Computed values

[r2SCAN+rVV10] BiRhTe (space group Pc): cell volume per atom = 24 Å³ per atom
[optB86b-vdW] KLiO (space group P4/nmm): cell volume per atom = 13 Å³ per atom
[r2SCAN] PrMg2 (space group P4/nmm): cell volume per atom = 27 Å³ per atom; vs experimental value: PrMg2 (Fd-3m): volume = 27.33 Å³/atom (diffraction)
[r2SCAN] NdPt2B2C (space group I4/mmm): cell volume per atom = 13 Å³ per atom
[r2SCAN] SrFe2As2 (space group I4/mmm): cell volume per atom = 20 Å³ per atom; vs experimental value: volume = 19.04 Å³/atom (diffraction)
[r2SCAN] MgNi2GaGe (space group P3m1): cell volume per atom = 14 Å³ per atom
[r2SCAN+rVV10] BiCdSbO6 (space group P312): cell volume per atom = 13 Å³ per atom
[r2SCAN+rVV10] KIrP (space group P4/nmm): cell volume per atom = 27 Å³ per atom
[r2SCAN+rVV10] LiHg4Po5 (space group I-4): cell volume per atom = 36 Å³ per atom
[optB86b-vdW] NbWSeS3 (space group Pm): cell volume per atom = 19 Å³ per atom
[r2SCAN] KSr2PdH5 (space group I4/mcm): cell volume per atom = 16 Å³ per atom
[r2SCAN+rVV10] chalcopyrite MgSiP2: cell volume per atom = 21 Å³ per atom; vs experimental value: volume = 20.65 Å³/atom (diffraction)
[r2SCAN] MgTaN2 (space group P6_3/mmc): cell volume per atom = 10 Å³ per atom
[r2SCAN] Na2GeS3 (space group C2/m): cell volume per atom = 19 Å³ per atom
[r2SCAN] Cu2InAlO4 (space group C2/c): cell volume per atom = 12 Å³ per atom
[r2SCAN] TiCoGe (space group Pnma): cell volume per atom = 14 Å³ per atom
[r2SCAN] BaScCu8 (space group R3m): cell volume per atom = 18 Å³ per atom
[r2SCAN] ZrV2O7 (space group Pa-3): cell volume per atom = 18 Å³ per atom
[r2SCAN+rVV10] BeAu2I4 (space group I4_1/a): cell volume per atom = 35 Å³ per atom
[r2SCAN] TaO(AsO4) (space group P2_12_12_1): cell volume per atom = 15 Å³ per atom
[PBE] KPt2 (space group Fd-3m): cell volume per atom = 20 Å³ per atom
[r2SCAN] BePtF6 (space group R-3): cell volume per atom = 10 Å³ per atom
[r2SCAN+rVV10] AgBaN (space group I4/mmm): cell volume per atom = 23 Å³ per atom
[r2SCAN] TiW4As4 (space group I4/m): cell volume per atom = 17 Å³ per atom